Calculated properties

| Crystal | Symmetry | observed | Method | Calculated band gap [eV] |
|---|---|---|---|---|
| cubic SnFr2I6 | Fm-3m | - | hybrid DFT (HSE06) | 0.83 |
| Ba6Sr2Ir | Immm | - | DFT (r2SCAN) | 0.00 |
| La2PN4 | Pnma | - | DFT (r2SCAN) | 0.00 |
| C6H20Br2N2O2 | P-1 | - | hybrid DFT (HSE06) | 6.29 |
| trigonal Ga3Au4Sb3 | P3m1 | - | DFT (r2SCAN) | 0.00 |
| RbZn2AsH2 | Cmcm | - | DFT (r2SCAN) | 2.02 |
| LiCoRhF6 | P42nm | - | r2SCAN+U | 2.48 |
| TeF4 | P212121 | - | hybrid DFT (HSE06) | 5.88 |
| trigonal SnLiCsBr6 | P312 | - | r2SCAN+rVV10 | 2.43 |
| rhombohedral CrAgSe2 | R3m | band gap = 0.5 eV (ordered layered phase, single crystal, optical conductivity from reflectivity) | GW (G0W0 from r2SCAN) | 1.41 |
| orthorhombic PtIr5Hf2 | Pbam | - | DFT (r2SCAN) | 0.00 |
| K3Na2RhF9 | C2/m | - | DFT (r2SCAN) | 0.25 |
| rhombohedral Am3NaI8 | R-3m | - | r2SCAN+rVV10 | 0.00 |
| NiPt | Pm | Pt0.5Ni0.5 (alloy, disordered fcc, Fm-3m): band gap = 0 eV (a metal, no gap) | hybrid DFT (HSE06) | 0.00 |
| orthorhombic ordered Ga0.5Al0.5Br2 | Pnna | - | hybrid DFT (HSE06) | 4.64 |
| monoclinic C6H10Cl6O2 | P2_1/c | - | hybrid DFT (HSE06) | 5.30 |